{"formula": "Sn2GePb", "sg": "P-6m2, hexagonal", "case": "(10-10) plane strained biaxially by +0.8%", "xc": "r2SCAN meta-GGA", "V/N [Å³ per atom]": 33.9}
{"formula": "In4AlP4Sb", "sg": "R3m", "case": "+0.5% uniaxial strain along [0001]", "xc": "mBEEF", "energy relative to the unstrained structure [meV atom⁻¹]": 0.160, "uniaxial stress (tension positive) [GPa]": 0.549}
{"formula": "Pb3Zn2S5", "sg": "I-4m2, tetragonal", "xc": "r2SCAN meta-GGA", "V/N [Å³ per atom]": 27.9}
{"formula": "AuGaSeTe", "sg": "R3m, rhombohedral", "xc": "HSE06+D3(BJ)", "remark": "doubtful: it relaxed to a cell whose proportions differ from the given one's by over 8%", "E_f [eV atom⁻¹]": 0.00}
{"formula": "ZrFeGa5", "sg": "P4/mmm, tetragonal", "xc": "r2SCAN meta-GGA", "reflectivity at 589 nm [%]": 45.89, "refractive index at 589 nm": 3.901, "optical constant k at λ = 589 nm": 2.195, "refractive index at 193 nm": 1.516, "optical constant k at λ = 193 nm": 2.908}
{"formula": "Ta3Co4Ge2Si2", "sg": "Immm, orthorhombic", "xc": "DFT (PBEsol)", "V/N [Å³ per atom]": 13.1}
{"formula": "argyrodite-type Li6PSe5Cl", "xc": "DFT (PBEsol)", "remark": "doubtful", "directional harmonic mean hole mass ⟨1/mh*⟩⁻¹ [m_e]": 1.769}
{"formula": "GeH3Cl", "sg": "Cmc21, orthorhombic", "case": "at 1 GPa", "xc": "HSE06+BSE", "binding energy of the lowest Q = 0 exciton [eV]": 1.192, "lowest dipole-allowed exciton energy [eV]": 4.987, "real part of the complex refractive index at 589 nm with excitonic effects": 1.919}
{"formula": "K2MgCl2Br2", "sg": "I4/mmm, tetragonal", "xc": "SCAN", "V/N [Å³ per atom]": 28.4}
{"formula": "AlAg2Cu5", "sg": "C2/m, monoclinic", "xc": "PET-OMat-S (machine-learned potential)", "V/N [Å³ per atom]": 13.7}
{"formula": "AlAsS2", "sg": "P2/c, monoclinic", "case": "at 6 GPa", "xc": "SCAN", "density of electronic states g(E) within roughly 0.2 eV on either side of the Fermi level [states/eV per atom]": 0.146}
{"formula": "Ca5Pt2Sn", "sg": "I4/mcm", "xc": "r2SCAN meta-GGA", "stiffness matrix element C33 [GPa]": 56.15, "stiffness matrix element C44 [GPa]": 24.28, "ν_VRH": 0.293, "longitudinal sound velocity vl (polycrystalline) [km/s]": 3.646, "vt (polycrystal) [km/s]": 1.974, "θD from elastic constants [K]": 217.0}
{"formula": "PuSi3", "sg": "P4/mmm, tetragonal", "xc": "HSE06 hybrid DFT", "remark": "doubtful: the result may have an error that comes from the set-up or the analysis", "largest local magnetic moment (spin contribution) [Bohr magnetons]": 4.559}
{"formula": "Zn3S2Se", "sg": "P63mc, hexagonal", "case": "at 8 GPa", "xc": "GW (G0W0 from r²SCAN)", "calculated energy gap [eV]": 3.42}
{"formula": "Gd2CN2O2", "sg": "P-3m1, trigonal", "case": "(0001) plane strained biaxially by -1.6%", "xc": "DFT (PBEsol)", "cell parameter a [Å]": 3.694, "lattice constant c [Å]": 8.271, "theoretical density [g/cm³]": 6.565, "average nearest-neighbor distance [Å]": 1.802, "shortest Gd–neighbor distance in the first coordination shell [Å]": 2.228, "largest Gd–ligand distance in the first coordination shell [Å]": 2.560, "experiment": "unstrained Gd2CN2O2 (P-3m1): a = 3.781 Å (powder X-ray diffraction)"}
{"formula": "Fe2CoPd", "sg": "P-6m2, hexagonal", "xc": "DFT (PBEsol)", "total magnetic moment per atom [μB/atom]": 1.82}
{"formula": "Sc6C2N", "sg": "C2/m, monoclinic", "xc": "rSCAN", "remark": "doubtful: it includes the strain energy of another functional's geometry", "E_f [eV atom⁻¹]": -0.92}
{"formula": "C2H3P5O2", "sg": "P212121, orthorhombic", "xc": "rVV10", "E_f [eV atom⁻¹]": -0.23}
{"formula": "Ag7Cu2Sn3", "sg": "P3m1, trigonal", "xc": "DFT (PBEsol)", "cell parameter a [Å]": 3.011, "lattice constant c [Å]": 27.48, "theoretical density [g/cm³]": 9.527, "average nearest-neighbor distance [Å]": 2.787}
{"formula": "C6H12N2PdS4", "sg": "P-1, triclinic", "xc": "HSE06+D3", "V/N [Å³ per atom]": 11.4}
{"formula": "MnS", "sg": "P42/mnm, tetragonal", "xc": "PET-OMat-S (machine-learned potential)", "remark": "not the ground state", "polycrystalline shear modulus in the Voigt-Reuss-Hill approximation [GPa]": 16.59, "VRH Young's modulus [GPa]": 44.79, "stiffness matrix element C11 [GPa]": 75.32, "stiffness matrix element C12 [GPa]": 20.81, "stiffness matrix element C13 [GPa]": 45.01, "stiffness matrix element C33 [GPa]": 94.07}
{"formula": "PtPdSi2", "sg": "P21/m, monoclinic", "case": "(010) plane strained biaxially by +2.4%", "xc": "AM05", "density of electronic states g(E) within roughly 0.2 eV on either side of the Fermi level [states/eV per atom]": 0.271}
{"formula": "BaSc4Ga5", "sg": "P4/mmm, tetragonal", "xc": "DFT (PBEsol)", "V/N [Å³ per atom]": 20.3}
{"formula": "In6AlAsP2Sb4", "sg": "Cm, monoclinic", "xc": "r2SCAN meta-GGA", "mean bond length between the Al site and its 4 nearest neighbours [Å]": 2.557}
{"formula": "Hf4Ag3PdCu4", "sg": "Fmm2, orthorhombic", "xc": "DFT (PBEsol)", "density of electronic states g(E) within roughly 0.4 eV on either side of the Fermi level [states/eV per atom]": 0.449}
{"formula": "CuZnAlO3", "sg": "P3m1, trigonal", "xc": "rev-vdW-DF2", "V/N [Å³ per atom]": 9.9}
{"formula": "Mg3CuTi4N8", "sg": "P1, triclinic", "case": "fixed Mg3CdTi4N8 cell", "xc": "r2SCAN meta-GGA", "average nearest-neighbor distance [Å]": 1.977, "mean bond length between the Cu site and its 4 nearest neighbours [Å]": 2.097}
{"formula": "La2NiHgO6", "sg": "R-3, rhombohedral", "xc": "r2SCAN meta-GGA", "directional harmonic mean hole mass ⟨1/mh*⟩⁻¹ [m_e]": 1.085}
{"formula": "Mg3Zn3S2Se4", "sg": "P3m1", "case": "at 4 GPa", "xc": "HSE06 hybrid DFT", "volume change [%]": -5.802}
{"formula": "CrFe3S4", "sg": "P-43m, cubic", "xc": "OFR2", "remark": "doubtful", "density of electronic states g(E) within roughly 0.2 eV on either side of the Fermi level [states/eV per atom]": 0.830, "spin polarization near the Fermi level [%]": -90.84, "largest local magnetic moment (spin contribution) [Bohr magnetons]": 2.839}
{"formula": "rhombohedral LaAlO3", "case": "+2% biaxial strain parallel to (10-10), zero out-of-plane strain", "xc": "r2SCAN meta-GGA", "energy relative to the unstrained structure [meV atom⁻¹]": 11.18, "average in-plane stress (tensile positive) [GPa]": 8.608}
{"formula": "Cd2LaNi", "sg": "Cmcm, orthorhombic", "case": "[010] axis strained uniaxially by +0.75%", "xc": "SevenNet-l3i5 (machine-learned potential)", "V/N [Å³ per atom]": 22.5}